First-principles data

r²SCAN predicts that orthorhombic YZn2Ga in Cmcm, orthorhombic has a density of 6.36 g/cm³, an energy above competing phases of 31 meV/atom, a cohesive energy of 2.99 eV/atom and a states at Fermi level of 0.42 per eV per atom.
r²SCAN gives CuNbMoO6 in Cm (remark: without LO-TO splitting) a highest zone-center phonon frequency of 877 cm-1.
r²SCAN gives Li4CoGa2 in R-3m (no spin) a shear modulus of 30.4 GPa and a Young's modulus of 73.3 GPa.
r2SCAN+rVV10 predicts that the (111) surface plane of monoclinic TlVCl6 in C2/c, monoclinic has an ionization energy of 7.53 eV.
r2SCAN+D4 gives orthorhombic iodyl fluoride in Pca2_1, orthorhombic a calculated band gap of 3.68 eV.
Boltzmann equation in PET-MAD, on a structure that the potential relaxed and DFT didn't gives Y2PtB3C3Bi in R3 (temperature: 300) a lattice thermal conductivity in its best direction at 300 K by the Boltzmann equation in a learned potential of 11.80 W/(m K), a lattice thermal conductivity in its worst direction at 300 K by the Boltzmann equation in a learned potential of 2.06 W/(m K), a ratio of the best direction's lattice thermal conductivity to the worst's at 300 K by the Boltzmann equation in a learned potential of 5.72, a mean lattice thermal conductivity with one isotope of each element at 300 K by the Boltzmann equation in a learned potential of 10.09 W/(m K), a mean width of the phonons, as a share of their frequency, at 300 K by the Boltzmann equation in a learned potential of 1.36 % and a share of the lattice thermal conductivity that is tunnelling between modes at 300 K by the Boltzmann equation in a learned potential of 5.25 %.
r²SCAN predicts that monoclinic W6MoRe2O24F3 in C2/m, monoclinic has a net magnetic moment of 0.00 μB/atom.
r2SCAN+rVV10 predicts that orthorhombic HfGeSi in Fdd2, orthorhombic has a density of 9.29 g/cm³, an energy above competing phases of 112 meV/atom, a cohesive energy of 5.66 eV/atom and a states at Fermi level of 0.29 per eV per atom.
anisotropic Eliashberg theory in PBEsol gives Ti6PtPb in Pm-3 a superconducting temperature by anisotropic Eliashberg theory of 6.6 K.
Experimentally, BeTe (F-43m) has a density of 5.09 g/cm³ and a cohesive energy of 661 kJ/mol (heats of formation). r2SCAN+rVV10 gives wurtzite beryllium telluride a density of 5.06 g/cm³, an energy above competing phases of 7 meV/atom and a cohesive energy of 3.65 eV/atom.
HSE06 gives trigonal Mg2Ta2V2O9 in P-3c1, trigonal a calculated least direct gap of 2.63 eV and a calculated band gap with spin-orbit coupling of 2.53 eV.
r2SCAN+U gives Ag2NiPdO4 in P2/m a largest atomic moment of 1.67 μB, a magnetisation of 0.00 T, a size of the spin polarisation at Fermi level of 0.00 % and a lead of parallel spins over the best other order of -6.6 meV per magnetic atom.
phonons alone in PBEsol, with the spins held in order, at 300 K gives MnAg3 in Imma a phonon-limited resistivity at 300 K of 12.95 μΩ cm and a phonon-limited mean free path of electrons at 300 K of 14.8 nm.
Measurements on Bi2O3 (alpha, monoclinic, P21/c) find a bulk modulus of 85.4 GPa (powder, 300 K, high-pressure synchrotron XRD). GGA-PBEsol gives orthorhombic bismuth oxide in Pbca, orthorhombic a bulk modulus of 24 GPa.
r2SCAN+rVV10 gives ZnIn2SeS3 in P2/m a density of 4.70 g/cm³, an energy above competing phases of 13 meV/atom and a cohesive energy of 3.50 eV/atom.
r2SCAN+rVV10 gives ThCr2Si2-type SrPd2Sb2 a volume of 23.4 Å³/atom.
r2SCAN, from the optical spectrum predicts that tetragonal Li6GeSbSe2 in I4/mmm, tetragonal has a plasma energy of the free electrons of 5.03 eV.
isotropic Eliashberg theory in r2SCAN gives Al3Si in Pm-3m (spin-orbit: if heavy) a superconducting temperature by isotropic Eliashberg theory in r2SCAN, with any correction for spin-orbit coupling of 6.5 K.
r2SCAN, with independent particles predicts that orthorhombic TaOsAs in Pnma, orthorhombic has a film's extinction coefficient k at 193 nm of 2.24, a film's refractive index n at 193 nm of 2.38 and a thickness for an optical density of 3 at 193 nm of 46 nm.
HSE06 gives TiWO5 in P4/nmm (remark: without LO-TO splitting) a highest zone-center phonon frequency of 1042 cm-1.
G0W0@r2SCAN gives triclinic BC20BrF14 in P-1, triclinic a calculated excess of the least direct gap over the band gap by G0W0, before the exciton of 0.03 eV.
Ziman's formula (on r2SCAN's electron-phonon coupling, with PBEsol's spin-orbit correction) predicts that cubic Hf4N in Pm-3m, cubic has a rise of the phonon-limited resistivity with temperature at 300 K of 0.358 % per K.
r²SCAN gives hexagonal ordered Ga0.5Al0.5P in P6_3mc, hexagonal a shear modulus of 54 GPa and a Young's modulus of 134 GPa.
r2SCAN+U gives Mg4VO5 in R-3m a largest atomic moment of 2.16 μB, a magnetisation of 0.00 T and a lead of parallel spins over the best other order of -325 meV per magnetic atom.